[r2SCAN] hexagonal BaFeO3, Ir_Fe center (site 1 of 2), substituted fraction x = 1/6: substitution energy E_sub = 2.22 eV
[r2SCAN] Ra2MgMoO6 (space group Fm-3m), neutral Mo_i center, supercell of 30 atoms: calculated largest energy gap near the Fermi level = 1.373 eV, calculated gap between the highest occupied and lowest unoccupied levels = 0.000 eV
[WC] BaAlGaO4 (space group P63) (remark: doubtful: it includes the strain energy of another functional's geometry): formation energy per atom = -2.58 eV/atom
[PBEsol] Zr4AuAs (space group P4/mcc): volume = 19.9 Å3/atom
[HSE06] CoPt (space group I41/amd), (110) surface, 9.2 Å film (remark: doubtful: the cells may be in different spin or electronic states, so their differences needn't come from the stated change): near-Fermi-level density of states (DOS, window half-width ≈ 0.2 eV) = 0.324 states/eV per atom, spin polarisation in the vicinity of the Fermi level = -31.66 %, largest local magnetic moment (spin contribution) = 2.378 μ_B
[PBEsol] SrZn3 (space group Pmmn), (100) surface, 4.3 Å film (remark: doubtful): near-Fermi-level density of states (DOS, window half-width ≈ 0.2 eV) = 0.775 states/eV per atom
[r²SCAN+D3(BJ)-ATM] monoclinic Cu2SiS3: calculated largest energy gap near the Fermi level = 1.685 eV, calculated gap between the highest occupied and lowest unoccupied levels = 1.685 eV; vs observed: band gap = 2.56 eV (powder)
[HSE06] Nb2Rh2InSb (space group I-42d), neutral Rh_In center, 24-atom cell, chemical potentials of the pure elements (remark: doubtful: it includes the strain energy of another functional's geometry): defect formation enthalpy ΔHf = 2.77 eV
[BEEF-vdW] Sb3Se4 (space group C2/m): volume = 30.3 Å3/atom
[HSE06] Pb4Sn3S4Se3 (space group Cm), neutral v_Sn center (site 3 of 3), 42-atom cell, chemical potentials of the pure elements: defect formation enthalpy ΔHf = 0.83 eV
[LDA] Y5CS5 (space group P-1), neutral v_Y center (site 2 of 3), 33-atom cell, chemical potentials of the pure elements (remark: doubtful: it includes the strain energy of another functional's geometry): defect formation enthalpy ΔHf = 4.57 eV
[PBEsol] NiAg2Zn5 (space group I4/mmm), (100) surface, 10.0 Å film: near-Fermi-level density of states (DOS, window half-width ≈ 0.2 eV) = 0.294 states/eV per atom
[vdW-DF3-opt1] ScZrSi (space group P4/nmm), neutral v_Si center, supercell of 24 atoms: near-Fermi-level density of states (DOS, window half-width ≈ 0.4 eV) = 0.903 states/eV per atom
[PBEsol] Pt4Ni3 (space group R3): a = 7.028 Å, cell parameter along the c axis = 6.501 Å
[r2SCAN] La5Ag2Zn (space group I4/mcm), neutral v_La center (14-fold site), 32-atom cell, chemical potentials of the pure elements: defect formation enthalpy ΔHf = 1.34 eV
[r2SCAN] CsLiS (space group P21/m): volume = 35.2 Å3/atom